Calculated properties

formula & space group & system & method & remark & highest zone-center phonon [cm⁻¹] & experiment \\
\hline
wurtzite AlN & P6₃mc, no. 186 & at 20 GPa & DFT (PBEsol) & without LO-TO splitting & 787 & AlN (F-43m): highest zone-centre phonon = 646 cm⁻¹ (film, infrared spectroscopic ellipsometry) \\